First-principles data

Experimentally, Mn3 Sn1 (P63/mmc) has a volume of 15.77 Å³/atom (diffraction). We ran revPBE+D3 on Mn3 Sn1 (P63/mmc) and found that its volume is 13.8 Å³/atom.

When Heusler Rh2MnGe (Fm-3m) is calculated with optB88-vdW, the volume is 13.9 Å³/atom.

Experimentally, InGaO3 (P63/mmc) has a volume of 11.42 Å³/atom (diffraction). We ran rVV10 on hexagonal InGaO3 (P63/mmc) and found that its volume is 12.1 Å³/atom.

As measured, Ga2O3 (C2/m) has a volume of 10.44 Å³/atom (273 K, diffraction). When beta-Ga2O3 (C2/m) is calculated with rev-vdW-DF2, the volume is 10.8 Å³/atom.

In the lab, SiS2 (Ibam) shows a volume of 24.96 Å³/atom (diffraction). We ran r²SCAN0 on orthorhombic SiS2 and found that its volume is 26.6 Å³/atom.

When gamma′-Ni3Al is calculated with revTPSS, the volume is 10.8 Å³/atom.

Measurements on NiTe2 (P-3m1) find a volume of 22.94 Å³/atom (diffraction). We ran revPBE on 1T-NiTe2 (P-3m1) and found that its volume is 24.1 Å³/atom.

In the lab, AgI (F-43m) shows a volume of 34.31 Å³/atom (diffraction). We ran PBE+D3 on gamma-AgI and found that its volume is 34.4 Å³/atom.

In experiments on In1 Na1 O6 Te2 (Pbca), the volume is 14.96 Å³/atom (298 K, diffraction). We ran DFT-PBE on In1 Na1 O6 Te2 (Pbca) and found that its volume is 15.8 Å³/atom.

Experimentally, Cu1 Nb3 O8 (P21/c) has a volume of 11.67 Å³/atom (diffraction). When Cu1 Nb3 O8 (P21/c) is calculated with vdW-DF2, the volume is 12.6 Å³/atom.

We ran DFT-r2SCAN on Ag2 Y1 (I4/mmm) and found that its volume is 21.2 Å³/atom.

Experiment gives Yb2Ni12P7 (P-6) a volume of 12.36 Å³/atom (diffraction). When Yb2Ni12P7 (P-6) is calculated with DFT-PBE, the volume is 12.4 Å³/atom.